Compound; Symmetry; Case; experiment; Functional; Remark; Result
CeRuPO; P4/nmm; pressure: 20 GPa; -; DFT-PBEsol; -; ΔV/V0 -11.13 %
Fe7Co; P2/m; uniaxial [010] strain of -3%; -; DFT-PBEsol; -; "density of electronic states g(E) within roughly 0.2 eV on either side of the Fermi level 0.902 states/eV per atom; spin polarisation of the electronic states near the Fermi level 22.72 %; largest local magnetic moment (spin contribution) 2.352 μB; uniaxial stress (+ tensile, − compressive) -7.520 GPa"
GaScS3; -; nanosheet; -; DFT (LDA); -; IP 6.84 eV
NaFeMnO4; Imma; -; -; DFT-PBE; -; net magnetic moment μ 0.26 μ_B/atom
Cu4Ga4S3Se5; P3m1; -; -; DFT (LDA); -; density of electronic states g(E) within roughly 0.4 eV on either side of the Fermi level 0.408 states/eV per atom
BiSbSTe2; Cm; -; -; DFT-PBEsol; -; formation enthalpy -0.20 eV per atom
Ga2PC2; I4/mmm; same cell size and shape as Ga2BC2; -; DFT-PBEsol; -; "⟨dNN⟩ 1.794 Å; mean bond length between the P site and its 2 nearest neighbours 1.662 Å"
V5B2Si; I4/mcm; uniaxial [001] strain of +1%; unstrained V5B2Si (I4/mcm): a = 5.81, c = 10.79 Å (diffraction); DFT-r2SCAN; -; "lattice constant a 5.747 Å; c lattice constant 10.81 Å; crystal density 5.662 g/cc; ⟨dNN⟩ 2.178 Å; shortest V nearest-neighbour distance 2.229 Å; maximum distance from V to its first-shell neighbors 2.704 Å"
Al2BiSe4; P4/nnc; -; -; MS2; doubtful: it includes the strain energy of another functional's geometry; formation enthalpy -0.80 eV per atom
Ga2AsBr; R3m; -0.5% biaxial strain in the (0001) plane; -; PBE0@PBE; doubtful: the step to a band edge, which was taken from another method's bands, may not hold here; calculated energy gap 2.40 eV
Zr3GeO8; Pmm2; -; -; DFT (LDA); doubtful; direction-averaged hole mass mh (harmonic mean) 1.905 m0
CrTe2; -; nanosheet, +4% in-plane uniaxial strain perpendicular to the shortest lattice vector; -; DFT-PBEsol; doubtful; energy relative to the unstrained structure 6.017 meV atom⁻¹
Ti3VO8; Cmmm; +2.4% biaxial (100) strain at constant perpendicular cell length; -; DFT-PBEsol; -; net magnetic moment μ 0.08 μ_B/atom
Gd2GaAlO6; Cm; -; -; MACE-MPA-0 (machine-learned potential); without LO-TO splitting; top zone-centre optical mode 659 cm⁻¹
Na2O; Pn-3m; -; -; DFT-HSE06; -; calculated energy gap 1.77 eV
Al3GaBi4; P-43m; -0.5% biaxial strain in the (001) plane; -; DFT-PBEsol; -; "crystal density 6.439 g/cc; ⟨dNN⟩ 2.742 Å; shortest Al nearest-neighbour distance 2.745 Å; maximum distance from Al to its first-shell neighbors 2.745 Å; perpendicular strain ε⊥ along the (001) normal 0.610 %"